Computed values

r2SCANh run on monoclinic CrS finished: lattice constant a = 3.898 Å, lattice constant b = 5.901 Å, lattice constant c = 6.150 Å, cell angle β = 103.06 degrees
MS2 run on PRbSe6 in Pca21, orthorhombic finished: lattice constant a = 12.018 Å, lattice constant b = 6.993 Å, lattice constant c = 11.425 Å [experimental value: a = 11.776, b = 6.858, c = 11.46 Å (293 K, diffraction, on the paper's own axes)]